Computed values

- C40 TiSi2 in #180, (11-20) surface plane, t_film = 8.6 Å: vdW-DF2 theoretical bandgap 0.0 eV [measured: bulk TiSi2 (Fddd): band gap 0 eV (a metal, no gap)]
- MgPd3O6 in #65: hybrid DFT (HSE06) theoretical largest eigenvalue gap in the neighborhood of the Fermi level 1.320 eV, theoretical energy of the lowest unoccupied state relative to the highest occupied state 1.320 eV
- BaAs2Te2Se6 in #2: HSEsol theoretical direct band gap 1.442 eV
- RbLiWO4 in #82, neutral point defect V_Li, simulation box of 28 atoms: hybrid DFT (HSE06) theoretical largest eigenvalue gap in the neighborhood of the Fermi level 5.976 eV, theoretical energy of the lowest unoccupied state relative to the highest occupied state 0.189 eV, net spin magnetic moment per cell 1 μB, maximum site-projected spin moment 0.145 μB
- Hg2STe in #122, (110) surface plane, t_film = 6.6 Å: DFT (PBEsol) theoretical bandgap 0.8 eV
- Ca2Sc2Sb2P in #139, neutral point defect P_Sb, 35-atom simulation cell, with respect to the elemental phases: hybrid DFT (HSE06) (remark: doubtful: it includes the strain energy of another functional's geometry) formation enthalpy 0.1 eV
- La3ZnO6 in #36, neutral point defect Zn_La (site 1 of 2), 40-atom simulation cell, with respect to the elemental phases: DFT (r2SCAN) formation enthalpy 9.2 eV
- ScZr4N in #2, neutral point defect V_Zr (14-fold site), simulation box of 36 atoms: r2SCAN+SOC density of states within about 0.4 eV of the Fermi energy 0.939 states/eV per atom
- Sr2AgAl in P21/m, (010) surface, 9.3 Å film: DFT (r2SCAN) WF 2.8 eV
- Ca3AuIn3Ge2 in P31m, neutral Au-on-In antisite, 27-atom cell: DFT (r2SCAN) average displacement of first-nearest-neighbor atoms away from the defect site -0.037 Å, maximum host-atom displacement 0.128 Å
- Ge2Mg2Se3Te in Cm: B3LYP median of the energy distribution of optical transitions 3.984 eV
- CdTiO3 in #26, point defect In_Ti, sublattice concentration 1/8: PBEsol0 theoretical largest eigenvalue gap in the neighborhood of the Fermi level 3.588 eV, theoretical energy of the lowest unoccupied state relative to the highest occupied state 0.932 eV, net spin magnetic moment per cell 1 μB, maximum site-projected spin moment 0.431 μB [measured: undoped CdTiO3 (phase not stated): band gap 2.8 eV]
- CuInS2 in #33, (010) surface plane, t_film = 11.6 Å: DFT (PBEsol) electron affinity χ 4.5 eV [measured: CuInS2 (chalcopyrite, I-42d): electron affinity 4.04 eV]
- BaCuZn2 in R-3m, (11-20) surface, 8.5 Å film: WC surface energy γ 1.1 J m⁻²
- W6PtNi in #123, point defect Fe_Ni, sublattice concentration 1/4: DFT (PBEsol) ΔE_sub 0.6 eV
- YNiP2 in #119, (100) surface plane, t_film = 7.5 Å: DFT (PBEsol) WF 3.9 eV